At the r²SCAN+U ΔSCF, scaled to measurement level, BaSrSiO4 [P21/c] shows an estimated energy of Ce³⁺'s lowest 4f-5d absorption of 3.55 eV. At the r²SCAN level, Y6ZnS4 [Cmcm] shows a shear modulus of 45 GPa and a Young's modulus of 114 GPa. According to r²SCAN, tetragonal W3Ge [P4/nmm] has a formation energy of 0.05 eV per atom. According to r²SCAN+rVV10, cubic Pa2Sr2O7 [Fd-3m] has a volume of 16.4 Å³ per atom. According to r²SCAN, tetragonal Al2La9BaN8 [P4mm] has a volume of 20.9 Å³ per atom. As measured, CoSi2 (Fm-3m) has a volume of 12.87 Å³/atom (diffraction). At the r²SCAN level, tetragonal CoSi2 (cobalt disilicide) [P4/mmm] shows a volume of 12.5 Å³ per atom. At the HSE06 level, orthorhombic ThAgCsTe3 [Cmcm] shows a calculated least direct gap of 1.98 eV and a calculated band gap with spin-orbit coupling of 1.74 eV. At the r²SCANh level, Zn16Si16N31H [P1] shows a formation energy of -0.91 eV per atom. At the HSE06 level, orthorhombic YScO3 (yttrium orthoscandate) [Ibca] shows a calculated least direct gap of 5.64 eV. At the r²SCAN level, tetragonal Zn2CdMgS4 [P-4m2] shows a formation energy of -1.09 eV per atom. At the r²SCAN level, monoclinic BeSi34B2C36 [Cm] shows a shear modulus of 200 GPa and a Young's modulus of 463 GPa. At the r²SCAN level, rhombohedral WBiCaNaO6 [R3] shows a formation energy of -2.27 eV per atom. At the r²SCAN+U level, Ni23RuO24 [P-3m1] shows a bulk modulus of 214 GPa. At the r²SCAN level, a neutral O vacancy in La2MgGeO6 [R-3] shows a change of the net moment by a vacancy of 0.00 μB. At the r²SCAN level, rhombohedral Ag3Pt2 [R-3m] shows a formation energy of -0.07 eV per atom. At the r²SCAN level, CsSc2W6Si6N18 [Amm2] (remark: with most of the surface rearranged) shows a share of the equilibrium shape on its main form of face of 92 %. At the r²SCAN level, Ag7Ga8MoTe4S12 [P1] shows a magnetic moment of 0.00 μB per atom. In the lab, Ag4HgGe2S7 (Cc) shows a volume of 22.32 Å³/atom (diffraction). At the HSE06 level, Ag4HgGe2S7 [Cc] shows a volume of 23.1 Å³ per atom. According to r²SCAN+rVV10, rhombohedral PaCsP2(10-14) surface [R-3m] has a surface energy of 0.63 J/m². According to r²SCAN+rVV10, orthorhombic Al2CdCsAs3 [Ama2] has a formation energy of -0.57 eV per atom. According to r²SCAN, orthorhombic TaAuO2F2(0 1 0) surface [Cmmm] has a surface energy of 0.09 J/m². At the r²SCAN+rVV10 level, trigonal Bi7Se11 [P-3m1] (remark: the magnetic order is undecided) shows a magnetic moment of 0.02 μB per atom. At the r²SCAN level, orthorhombic ZrHf2N4(1 3 0) surface [Cmcm] shows a surface energy of 1.76 J/m². At the PBEsol level, tetragonal TcMo2Si [P42/n] shows a shear modulus of 106 GPa and a Young's modulus of 281 GPa. At the r²SCAN+rVV10 level, orthorhombic Mg4TeSe2S [Pmm2] shows a density of 3.23 g/cm³, an energy above competing phases of 51 meV/atom and a cohesive energy of 3.65 eV/atom. At the r²SCAN level, orthorhombic FeTeS [Pmn21] shows a density of 6.91 g/cm³ and a cohesive energy of 3.49 eV/atom. At the r²SCAN level, hexagonal BePo (beryllium polonide) [P63mc] shows a formation energy of -0.12 eV per atom. At the r²SCAN level, orthorhombic Ba5Ge2Te2 [Cmce] shows a magnetic moment of 0.00 μB per atom. According to r²SCAN, monoclinic SnHf5N8 [C2/m] has a formation energy of -1.48 eV per atom. At the r²SCAN level, rhombohedral Au2Ti9Si2C6(0001) surface [R-3m] shows a surface energy of 0.84 J/m². According to r²SCAN, trigonal SnInCuCo2Ta2HfGe [P3m1] has a calculated least direct gap of 1.00 eV. At the HSE06 level, monoclinic Th2LaCsO6 [C2/m] shows a volume of 17.4 Å³ per atom.